r2SCAN meta-GGA gives InAlPSb (No. 115) a bulk modulus of 62 GPa.
DFT-LDA predicts that PdSe (No. 166) has a density of states within about 0.2 eV of the Fermi level of 0.539 states/eV per atom and a mean Fermi velocity of 6.865 10⁵ m/s.
r2SCAN meta-GGA gives CoIn3 (No. 136) (+2.25% uniaxial deformation along [110]) an energy relative to the unstrained cell of 3.737 meV/atom and a uniaxial stress, positive in tension of 2.578 GPa.
r2SCAN meta-GGA predicts that TiMoCo6 (No. 187) has an energy of formation of 0.01 eV/atom.
rev-vdW-DF2 predicts that HfTaS3Se (No. 8) has an energy of formation of -1.33 eV/atom.
MACE-MPA-0 (machine-learned potential) gives Nb2Ru3Mo4 (No. 164) a bulk modulus of 265 GPa.
DFT (PBEsol) predicts that ordered Al0.6Ga0.4N (No. 119) has a bulk modulus of 197 GPa.
PBEsol+D3 gives CaAg2SnSe4 (No. 121) a hole mass (harmonic mean over directions) of 0.331 m_e.
r2SCAN meta-GGA gives NbCu7 (Fm-3m) (+0.8% biaxial strain in the (001) plane) (remark: doubtful) a net moment of 0.23 μB/atom.
DFT-LDA predicts that hexagonal La2O2S (-1% uniaxial deformation along [1-100]) has an energy relative to the unstrained cell of 0.788 meV/atom and a uniaxial stress, positive in tension of -1.347 GPa.
PET-MAD-S 1.6 (machine-learned potential) gives Cu2CoS3 (No. 59) (-0.5% uniaxial deformation along [001]) an energy relative to the unstrained cell of 0.091 meV/atom and a uniaxial stress, positive in tension of -0.226 GPa.
rVV10 predicts that C10H15N3S8 (P1) has a volume of 12.7 Å³/atom.
r2SCAN meta-GGA gives Ag2PdO2 (Immm) a volume of 13.6 Å³/atom. When it is measured, the volume is 13.56 Å³/atom (diffraction).
AM05 predicts that InAl5As5Sb (Cm) (on the lattice of InAl5P5Sb) (remark: doubtful) has a mean electron mass of 0.30 m_e.
MS-PBEl gives CaCoGa6 (No. 123) a density of states within about 0.2 eV of the Fermi level of 0.358 states/eV per atom.
r2SCAN+D3(BJ) gives bcc SF6 a calculated band gap of 7.04 eV.
DFT (PBEsol) gives Al4NAsSb2 (P3m1) (on the lattice of Ga4NAsSb2) a density of states within about 0.2 eV of the Fermi level of 0.182 states/eV per atom.
DFT-LDA gives BeTe (F-43m) (+1.6% biaxial strain in the (111) plane, other dimensions held) a calculated smallest direct gap of 3.343 eV. When unstrained BeTe (F-43m) is measured, the smallest direct gap is 4.1 eV (298 K).
DFT (PBEsol) gives CdO (No. 131) a volume of 16.0 Å³/atom. Experiment gives CdO (Fm-3m) a volume of 12.94 Å³/atom (diffraction).
HSE06 hybrid DFT predicts that NaCrHfTe4 (Cm) (spins alternating (110) planes) (remark: doubtful: it includes the strain energy of another functional's geometry) has an energy relative to the ferromagnetic start of 23.54 meV per Cr atom.
rev-vdW-DF2 gives CrV2S6 (C2/m) an energy of formation of -0.93 eV/atom.
SevenNet-0 (machine-learned potential) gives Nb2Mo2CN2 (No. 44) a lowest optical phonon at the zone centre (negative if imaginary) of 71.46 cm⁻¹.
HLE16 predicts that RbK4LiAs2 (R-3m) (remark: doubtful) has a hole mass (harmonic mean over directions) of 1.939 m_e.
DFT (PBEsol) predicts that HfTiO4 (P-421m) (-1.6% biaxial strain in the (001) plane) has a static permittivity of 81.5. When unstrained HfTiO4 (phase not stated) is measured, the static permittivity is 34.6 (ceramic, furnace-cooled (low) form).
DFT (PBEsol) predicts that TiV2Mo (No. 225) (remark: without LO-TO splitting) has a top optical phonon of 260 cm-1.
DFT (PBEsol) predicts that Sr2ScNbO6 (No. 124) has an energy of formation of -3.20 eV/atom.
HSE06 hybrid DFT gives Au4Ag2Cd3 (No. 12) a volume of 18.8 Å³/atom.
DFT (PBEsol) predicts that Cd4SnO5 (No. 79) (remark: doubtful) has a hole mass (harmonic mean over directions) of 1.151 m_e.
EAM (force field) gives Co2Cu4Al (No. 160) a lowest optical phonon at the zone centre (negative if imaginary) of 38.15 cm⁻¹.
DFT-LDA predicts that Cu3Co4Ni5 (No. 25) has a density of states within about 0.4 eV of the Fermi level of 1.391 states/eV per atom, a spin polarisation near the Fermi level of -62.28 % and a largest spin moment on one atom of 1.682 μB.
DFT (PBEsol) predicts that La2NiFeSi4 (No. 38) has an energy of formation of -0.76 eV/atom.
PET-MAD-S 1.6+D3(BJ) (machine-learned potential) predicts that ScBiSb2S3Te3 (No. 6) has an energy of formation of -0.65 eV/atom.